PBEsol gives 3R-InCuO₂ a volume of 13.7 Å³ per atom. Experimentally, it has a volume of 13.60 Å³/atom (diffraction).